First-principles data

iron(III) antimonate (space group #65), [010] axis strained uniaxially by -1.2% / MACE-MPA-0 (machine-learned potential) / max. Γ phonon freq. (computed cell): 661.6 cm-1 / strain-induced change in total energy: 1.050 meV/atom / applied uniaxial stress (σ > 0 for tension): -2.436 GPa
MoTi (space group #67) / PBEsol (remark: doubtful: it includes the strain energy of another functional's geometry) / formation energy per atom: 0.0 eV/atom
wurtzite indium(III) phosphide (space group #186) / r2SCAN / calculated E_gap: 1.1 eV; vs measured: InP (P63mc): band gap 1.42 eV (nanostructure, 300 K, photoluminescence)
hexagonal tungstic oxide (space group #191) / PBE / atomic volume: 15 Å^3/atom; vs measured: volume 14.99 Å³/atom (diffraction)
Zr₃Sr₂BaO₉ (space group #123) / rigid-ion Morse (force field) / atomic volume: 15 Å^3/atom
PbZrO3 (space group P4mm) / PBE / atomic volume: 15 Å^3/atom; vs measured: PbZrO3 (Pbam): volume 14.25 Å³/atom (300 K, diffraction)
Ti₂Mo₂CN₃ (space group #156) / r2SCAN / net magnetization: 0.2 μB/atom
rocksalt sodium fluoride, [110] axis strained uniaxially by -1% / PBE (remark: without LO-TO splitting) / highest Γ-point phonon frequency: 233 cm-1; vs measured: unstrained NaF (Fm-3m): highest zone-centre phonon 250.5 cm⁻¹